DFT results

Task: estimate the HSE06@PBE result for Sn8S3Se3Te2 [No. 6] (+3% [100] uniaxial strain, lateral dimensions fixed).
Answer: calculated E_gap 0.82 eV

Task: estimate the GW (G0W0@PBE) result for zinc-blende aluminium nitride (+2% [001] uniaxial strain, lateral dimensions fixed).
Answer: calculated E_gap 4.52 eV
Experiment gives unstrained AlN (zincblende, F-43m) a band gap of 5.4 eV (indirect).

Task: estimate the DFT-r2SCAN result for Li2FeTe2 [No. 115] ((110)-layered antiferromagnetic order).
Answer: calculated E_gap 0.31 eV

Task: estimate the HSE06@PBE result for LuNbO4 [P2/c].
Answer: calculated E_gap 5.44 eV

Task: estimate the DFT-PBE result for Pb2SnTiO6 [No. 25] ([100], [010] shear strain component = +6.75%).
Answer: calculated E_gap 1.86 eV

Task: estimate the DFT-HSE06 result for Sr2InVS6 [No. 25].
Answer: calculated E_gap 0.60 eV

Task: estimate the GFN1-xTB (tight binding) result for a sheet of PtS2.
Answer: calculated E_gap 1.50 eV

Task: estimate the WC result for HgCdSe2 [P3m1] (on the lattice of HgMgSe2).
Answer: calculated E_gap 0.00 eV

Q: What does DFT-PBEsol give for GeSc2Te4 [No. 119] (biaxially strained by +0.8% in the (001) plane) (remark: doubtful: the gap is so narrow that the bands may be crossed or inverted)?
A: The calculated E_gap is 0.11 eV.

Task: estimate the DFT-PBE result for HfTaNb2N4 [Pmm2].
Answer: calculated E_gap 0.00 eV

Task: estimate the rev-vdW-DF2 result for SnBi4Te7 [No. 164] (biaxially strained by -0.75% in the (0001) plane).
Answer: calculated E_gap 0.34 eV

Q: What does LAK give for ordered Sn0.5Si0.5O2 [No. 3] (-3% axial strain in the [010] direction)?
A: The calculated E_gap is 2.92 eV.

Q: What does AM05 give for Cs2NaBiF6 [No. 123]?
A: The calculated E_gap is 3.32 eV.

Q: What does LAK give for Pb5S3Te2 [I4/mmm]?
A: The calculated E_gap is 0.66 eV.

Task: estimate the RPBE result for MgCd2ZnO4 [Pm] (+3.6% shear strain between [100] and [010]).
Answer: calculated E_gap 0.72 eV

Task: estimate the rev-vdW-DF2 result for MoAsBr [No. 187].
Answer: calculated E_gap 0.00 eV

Task: estimate the DFT-PBE result for L12 Fe3Ga ((111)-layered antiferromagnetic order).
Answer: calculated E_gap 0.00 eV

Q: What does DFT-HSE06 give for Zr3S2Se4 [P-3m1] (on the lattice of Pt3S2Se4)?
A: The calculated E_gap is 0.00 eV.

Q: What does HSE06@PBE give for a sheet of GaTe?
A: The calculated E_gap is 2.02 eV.

Task: estimate the DFT (LDA) result for CsSnIBr2 [No. 123] (+2% [110] uniaxial strain, lateral dimensions fixed).
Answer: calculated E_gap 0.43 eV
In experiments on unstrained CsSnIBr2 (alloy, Pm-3m), the band gap is 1.62 eV (diffuse reflectance).

Q: What does r²SCAN+D3(BJ) give for fcc Sb [Fm-3m]?
A: The calculated E_gap is 0.00 eV.
In the lab, Sb (amorphous) shows a band gap of 0.1 eV.

Q: What does BLYP give for MgY2NiAg [No. 65] (biaxially strained by +1.5% in the (100) plane)?
A: The calculated E_gap is 0.00 eV.

Task: estimate the HSE06@PBE result for In3GaP2As2 [No. 8] (+1% axial strain in the [010] direction).
Answer: calculated E_gap 0.83 eV

Q: What does AM05 give for SrTiO3 [P63/mmc]?
A: The calculated E_gap is 1.78 eV.
In experiments on SrTiO3 (perovskite, Pm-3m), the band gap is 3.26 eV.

Q: What does HSE06@PBE give for MgSnPbBr6 [No. 149] (under an applied pressure of 8 GPa)?
A: The calculated E_gap is 2.13 eV.

Q: What does GW (G0W0@PBE) give for wurtzite aluminium arsenide?
A: The calculated E_gap is 2.35 eV.
Experiment gives AlAs (F-43m) a band gap of 2.16 eV (298 K).

Task: estimate the DFT (LDA) result for CsO3Cl [R3m].
Answer: calculated E_gap 5.03 eV

Q: What does HSE06@PBE give for tetragonal diruthenium trisilicide (-4.5% axial strain in the [001] direction)?
A: The calculated E_gap is 0.61 eV.
Experiment gives unstrained Ru2Si3 (high-temperature, P-4c2) a band gap of 0.44 eV (thermal gap).

Q: What does DFT-PBE give for an ultrathin sheet of InSbTe3 (biaxial in-plane strain ε = +1.5%)?
A: The calculated E_gap is 0.00 eV.

Task: estimate the DFT-PBEsol result for ordered Si0.5Sn0.5 [No. 8] (biaxially strained by +1% in the (100) plane).
Answer: calculated E_gap 0.00 eV

Q: What does LDA+U give for KCsClI [No. 123]?
A: The calculated E_gap is 3.72 eV.

Task: estimate the GW (G0W0@PBE) result for AlB2N3 [No. 8].
Answer: calculated E_gap 4.57 eV